Q: What does PBEsol give for γ-titanium aluminide?
A: The near-Fermi-level density of states (DOS, window half-width ≈ 0.2 eV) is 0.900 states/eV per atom, the ⟨vF⟩ is 3.764 10⁵ m/s, the GH is 68.59 GPa, the isotropic Young's modulus in the Voigt–Reuss–Hill (VRH) scheme is 172.4 GPa, the c11 is 199.0 GPa and the c12 is 68.40 GPa.
When TiAl (γ, P4/mmm) is measured, the shear modulus is 70.1 GPa and the Young's modulus is 185 GPa (298 K).

Task: estimate the r2SCAN result for Li2PtSb [F-43m] (using the Li2PtGa cell parameters).
Answer: near-Fermi-level density of states (DOS, window half-width ≈ 0.2 eV) 0.247 states/eV per atom and ⟨vF⟩ 9.528 10⁵ m/s

Q: What does PBE+D3(BJ) give for GePb3 [P-4m2] (at p = 1 GPa)?
A: The near-Fermi-level density of states (DOS, window half-width ≈ 0.2 eV) is 0.287 states/eV per atom.

Task: estimate the LDA result for Ni2GeSi [Pmm2] (uniaxial [100] strain of +1.6%).
Answer: near-Fermi-level density of states (DOS, window half-width ≈ 0.2 eV) 0.289 states/eV per atom, ⟨vF⟩ 5.962 10⁵ m/s, strain-induced change in total energy 0.523 meV atom⁻¹ and σ_uniaxial (tensile > 0) 0.877 GPa

Task: estimate the LDA result for Ti3MoSi3Ge [Pmm2] (+2.4% biaxial strain in the (100) plane, other dimensions held).
Answer: near-Fermi-level density of states (DOS, window half-width ≈ 0.2 eV) 0.648 states/eV per atom

Q: What does rSCAN give for TaNb4As5 [C2/m]?
A: The near-Fermi-level density of states (DOS, window half-width ≈ 0.2 eV) is 0.556 states/eV per atom.

Task: estimate the WC result for BeMnN2 [P6_3/mmc].
Answer: near-Fermi-level density of states (DOS, window half-width ≈ 0.2 eV) 0.362 states/eV per atom, near-EF spin polarization 97.78 % and maximum local spin moment 1.045 μ_B

Q: What does LDA give for ZrTaNbN3 [Imm2] (-1.2% isotropic strain within the (001) plane)?
A: The near-Fermi-level density of states (DOS, window half-width ≈ 0.2 eV) is 0.363 states/eV per atom, the strain-induced change in total energy is 6.064 meV atom⁻¹ and the average in-plane normal stress (+ tensile, − compressive) is -7.497 GPa.

Task: estimate the r²SCAN+SOC result for RuPt [P-6m2] (+1.5% isotropic strain within the (11-20) plane).
Answer: near-Fermi-level density of states (DOS, window half-width ≈ 0.2 eV) 1.354 states/eV per atom and ⟨vF⟩ 3.470 10⁵ m/s

Q: What does LDA give for hexagonal molybdenum phosphide?
A: The near-Fermi-level density of states (DOS, window half-width ≈ 0.2 eV) is 0.373 states/eV per atom and the ⟨vF⟩ is 6.455 10⁵ m/s.

Task: estimate the PBE result for CoNiGe2 [Pmn21] (+2% biaxial strain in the (001) plane, other dimensions held).
Answer: near-Fermi-level density of states (DOS, window half-width ≈ 0.2 eV) 0.443 states/eV per atom, strain-induced change in total energy 10.88 meV atom⁻¹ and average in-plane normal stress (+ tensile, − compressive) 6.289 GPa

Task: estimate the PBE+D3(BJ) result for NiSbTe4 [P2/m] (uniaxial [100] strain of +1.6%, laterally clamped).
Answer: near-Fermi-level density of states (DOS, window half-width ≈ 0.2 eV) 0.599 states/eV per atom

Task: estimate the rSCAN result for InGaBi2 [R3m] (using the InGaSb2 cell parameters).
Answer: near-Fermi-level density of states (DOS, window half-width ≈ 0.2 eV) 0.050 states/eV per atom

Task: estimate the PBE+D4 result for CuInTe2 [C2/m] (+0.5% biaxial strain in the (100) plane).
Answer: near-Fermi-level density of states (DOS, window half-width ≈ 0.2 eV) 0.637 states/eV per atom, ⟨vF⟩ 6.030 10⁵ m/s, strain-induced change in total energy 0.305 meV atom⁻¹ and average in-plane normal stress (+ tensile, − compressive) 0.404 GPa

Task: estimate the GFN1-xTB (tight binding) result for a 2D sheet of Nb2SnMoS8.
Answer: near-Fermi-level density of states (DOS, window half-width ≈ 0.2 eV) 0.614 states/eV per atom

Q: What does PBE give for Pb2ZnSe3 [P-3m1] (remark: doubtful)?
A: The near-Fermi-level density of states (DOS, window half-width ≈ 0.2 eV) is 0.013 states/eV per atom.

Task: estimate the PBE+SOC result for Li3Ag [Fm-3m].
Answer: near-Fermi-level density of states (DOS, window half-width ≈ 0.2 eV) 0.368 states/eV per atom and ⟨vF⟩ 7.497 10⁵ m/s

Q: What does PBEsol give for Mn3Ni2AgP3 [Amm2] (-0.8% isotropic strain within the (001) plane)?
A: The near-Fermi-level density of states (DOS, window half-width ≈ 0.2 eV) is 0.624 states/eV per atom, the near-EF spin polarization is -30.83 %, the maximum local spin moment is 2.128 μ_B, the strain-induced change in total energy is 1.010 meV atom⁻¹ and the average in-plane normal stress (+ tensile, − compressive) is -1.508 GPa.

Q: What does AM05 give for HfZr3N4 [R-3m] (uniaxial [0001] strain of -0.75%)?
A: The near-Fermi-level density of states (DOS, window half-width ≈ 0.2 eV) is 0.289 states/eV per atom.

Q: What does r2SCAN give for bcc tin?
A: The near-Fermi-level density of states (DOS, window half-width ≈ 0.2 eV) is 0.566 states/eV per atom, the ⟨vF⟩ is 15.17 10⁵ m/s, the c11 is 38.72 GPa, the c12 is 56.14 GPa and the c44 is 16.38 GPa.

Q: What does PBE give for Zr3NbN4 [Cmmm] (strained +1.12% in shear between [001] and [010])?
A: The near-Fermi-level density of states (DOS, window half-width ≈ 0.2 eV) is 0.377 states/eV per atom.

Task: estimate the LDA result for CaBi3 [Pm-3m] (remark: doubtful).
Answer: near-Fermi-level density of states (DOS, window half-width ≈ 0.2 eV) 0.448 states/eV per atom and ⟨vF⟩ 9.785 10⁵ m/s

Task: estimate the PBE result for rutile manganese dioxide (-1.5% isotropic strain within the (100) plane).
Answer: near-Fermi-level density of states (DOS, window half-width ≈ 0.2 eV) 0.176 states/eV per atom, maximum local spin moment 2.486 μ_B, strain-induced change in total energy 2.427 meV atom⁻¹ and average in-plane normal stress (+ tensile, − compressive) -2.959 GPa
As measured, unstrained MnO2 (rutile, P42/mnm) has an ordered moment of 2.34 μB (for Mn, neutron scattering).

Task: estimate the PW91 result for ZrNbMn [Imma] (uniaxial [001] strain of +0.8%).
Answer: near-Fermi-level density of states (DOS, window half-width ≈ 0.2 eV) 0.875 states/eV per atom, near-EF spin polarization 12.26 % and maximum local spin moment 0.495 μ_B